Within DFT (PBEsol), Cs₂Rb₂AsI in Cm is found to have a cell volume per atom of 54 Å³ per atom.
Ag₂CdSiSe₂Te₂ in Fmm2 was studied in DFT (PBEsol), where its cell volume per atom equals 28 Å³ per atom.
SrMg₅SeS₅ in P1 was studied in hybrid DFT (HSE06), where its cell volume per atom equals 20 Å³ per atom.
Within SevenNet-0 (machine-learned potential), CdGaBiTe in R3m is found to have a cell volume per atom of 35 Å³ per atom.
1T-hafnium disulfide was studied in r²SCAN+D3(BJ), where its cell volume per atom equals 22 Å³ per atom.
Within DFT (PBEsol), padmaite (PdBiSe) is found to have a cell volume per atom of 22 Å³ per atom.
Mn₃B₄ in Immm was studied in DFT (r2SCAN) (remark: doubtful), where its cell volume per atom equals 8 Å³ per atom. Measurements on it find a volume of 8.24 Å³/atom (diffraction).
Fr₂PdH₆ in Fm3̄m was studied in DFT (PBEsol), where its cell volume per atom equals 20 Å³ per atom.